{"formula": "Ge2HfNi2Pd", "sg": "P4mm, No. 99", "xc": "DFT-PBEsol", "volume [Å³/atom]": 14}
{"formula": "TaW6", "sg": "C2/m, No. 12", "xc": "PET-MAD-S 1.6 (machine-learned potential)", "shear modulus (Hill average) [GPa]": 116.6, "Young's modulus (Hill average) [GPa]": 297.2}
{"formula": "rocksalt MgS", "sg": "Fm-3m, No. 225", "case": "(001) face, 7.8 Å thin film", "xc": "DFT-r2SCAN", "electron affinity [eV]": 2.4}
{"formula": "CoCu2Ti", "sg": "Pmmm, No. 47", "case": "(110) face, 8.7 Å thin film", "xc": "DFT-PBE", "remark": "doubtful", "magnetic moment [μB/atom]": 0.0}
{"formula": "VZr", "sg": "Pm-3m, No. 221", "xc": "DFT-PBE", "volume [Å³/atom]": 19}
{"formula": "Ba2O6TaZr", "sg": "Cmmm, No. 65", "case": "Sr at the Ba position (SrBa), on 1 of 6 sublattice sites", "xc": "DFT-PBEsol", "density of states within about 0.4 eV of the Fermi level [states/eV per atom]": 0.188}
{"formula": "In3GaP4", "sg": "Amm2", "xc": "r2SCAN+D3(BJ)", "calculated band gap [eV]": 1.0, "measured": "In0.75Ga0.25P (P63mc): band gap 1.6 eV (nanostructure, 10 K, photoluminescence assigned to band-to-band emission)"}
{"formula": "ordered MgSn0.5Si0.5N2", "sg": "I-4, No. 82", "case": "neutral Si self-interstitial (Si_i), 32-atom cell, μ_i = μ_i(pure element)", "xc": "DFT-PBEsol", "formation energy [eV]": 4.4}
{"formula": "ordered Sn0.25Ge0.125Si0.625", "sg": "Cmm2, No. 35", "case": "neutral antisite Si on the Sn sublattice (SiSn), 32-atom cell, μ_i = μ_i(pure element)", "xc": "MACE-MPA-0 (machine-learned potential)", "formation energy [eV]": -0.2}
{"formula": "ordered Sn0.5Ge0.5Te", "sg": "R3m, No. 160", "case": "(11-20) face, 10.7 Å thin film", "xc": "DFT-r2SCAN", "remark": "doubtful: it includes the strain energy of another functional's geometry", "surface energy [J/m2]": 0.3}
{"formula": "ordered MgGa0.5Al1.5O4", "sg": "P1, No. 1", "case": "Ge at the Al position (GeAl) (site 3 of 3), on 1 of 6 sublattice sites", "xc": "MS2", "remark": "doubtful", "net spin moment of the cell [μB]": 0.125, "largest spin moment on one atom [μB]": 0.041}
{"formula": "ordered Sc0.5In0.5N", "sg": "R-3m, No. 166", "case": "neutral antisite In on the Sc sublattice (InSc), 28-atom cell, μ_i = μ_i(pure element)", "xc": "DFT-PBEsol", "formation energy [eV]": 4.5}
{"formula": "YSc2N3", "sg": "C2/m", "case": "Cd substituting for Sc (site 1 of 3), 1 in 8", "xc": "DFT-r2SCAN", "remark": "doubtful: it includes the strain energy of another functional's geometry", "substitution energy [eV]": 6.3}
{"formula": "Ti2GeSi3", "sg": "C2", "case": "(100) surface, 6.3 Å film", "xc": "DFT (LDA)", "density of states within about 0.2 eV of the Fermi level [states/eV per atom]": 0.670}
{"formula": "AlB3N4", "sg": "P-43m, No. 215", "xc": "PBEsol+D3(BJ)", "mean electronic relative permittivity": 4.740}
{"formula": "YNiAl", "sg": "P31m", "case": "Li substituting for Ni (9-fold site), 1 in 9", "xc": "DFT (LDA)", "remark": "doubtful: it includes the strain energy of another functional's geometry", "substitution energy [eV]": 1.4}
{"formula": "Hg2TeSe", "sg": "P-4m2", "xc": "PBE0", "calculated band gap [eV]": 0.0}
{"formula": "ilmenite-type LiO3Ta", "case": "(0001) face, 19.3 Å thin film", "xc": "DFT-PBEsol", "remark": "doubtful: it includes the strain energy of another functional's geometry", "surface energy [J/m2]": 0.2}
{"formula": "Pb3S2Se", "sg": "I4/mmm, No. 139", "xc": "PET-OMAD-S (machine-learned potential)", "elastic constant C44 [GPa]": 11.13, "Poisson's ratio (Hill average)": 0.299, "longitudinal speed of sound in a polycrystal [km/s]": 3.236, "transverse speed of sound in a polycrystal [km/s]": 1.733, "elastic Debye temperature [K]": 193.0}
{"formula": "Mo3SSe2Te3", "case": "atomically thin sheet", "xc": "rSCAN", "remark": "doubtful: the cell and its end members may not have kept one structure", "energy of mixing from MoSeTe and MoSTe as such sheets [meV/atom]": -3.333}
{"formula": "Al2CoPtRu2", "sg": "P4mm, No. 99", "case": "(110) face, 4.1 Å thin film", "xc": "DFT-r2SCAN", "remark": "doubtful", "work function [eV]": 4.9}
{"formula": "Mo2WSe3Te3", "case": "sheet", "xc": "Stillinger-Weber (force field)", "remark": "doubtful: the cell and its end members may not have kept one structure", "energy of mixing from WSeTe and MoSeTe as such sheets [meV/atom]": -0.009}
{"formula": "hexagonal CdTe", "case": "(10-10) face, 11.9 Å thin film", "xc": "HSE06@PBE", "electron affinity [eV]": 3.7, "measured": "CdTe (F-43m): electron affinity 4.28 eV"}
{"formula": "Si4TaTi", "sg": "Amm2, No. 38", "case": "(010) face, 7.1 Å thin film", "xc": "PET-OMat-S (machine-learned potential)", "surface energy [J/m2]": 1.8}